Calculated properties

Formula	Symmetry	measured	Method	Result
Cs3IO	Pm-3m, no. 221	-	r2SCAN meta-GGA	computed least direct gap 0.90 eV
F6InTa	Fm-3m, no. 225	-	r2SCAN meta-GGA	computed least direct gap 4.10 eV
ZrIBr	R3m	-	HSE06 hybrid DFT	computed least direct gap 1.76 eV
double perovskite NbO6Sr2Y	-	band gap 3.9 eV (powder, diffuse reflectance)	HSE06 hybrid DFT	computed least direct gap 4.92 eV
O6Pb2SnTi	R3m, no. 160	-	HSE06 hybrid DFT	computed least direct gap 3.85 eV; density 8.66 g/cm³; energy above competing phases 66 meV/atom
HfLu2O5	Cm, no. 8	-	HSE06 hybrid DFT	computed least direct gap 4.74 eV
BiCoO3	Pnma	-	r²SCAN+U	computed least direct gap 1.13 eV
rock-salt OSr	-	smallest direct gap 5.79 eV (NaCl type, single crystal, 2 K, direct gap at X point)	HSE06 hybrid DFT	computed least direct gap 4.89 eV
AuCs6SbTe	P-6, no. 174	-	HSE06 hybrid DFT	computed least direct gap 0.98 eV
KBi2Cl7	Cmmm	-	HSE06 hybrid DFT	computed least direct gap 2.99 eV; computed band gap with spin-orbit coupling 2.09 eV
B2Mg9N8	P6_3/mmc, no. 194	-	r²SCANh	computed least direct gap 2.58 eV; density 2.50 g/cm³; energy above competing phases 34 meV/atom
Ba2H2O	P-3m1, no. 164	-	HSE06 hybrid DFT	computed least direct gap 3.79 eV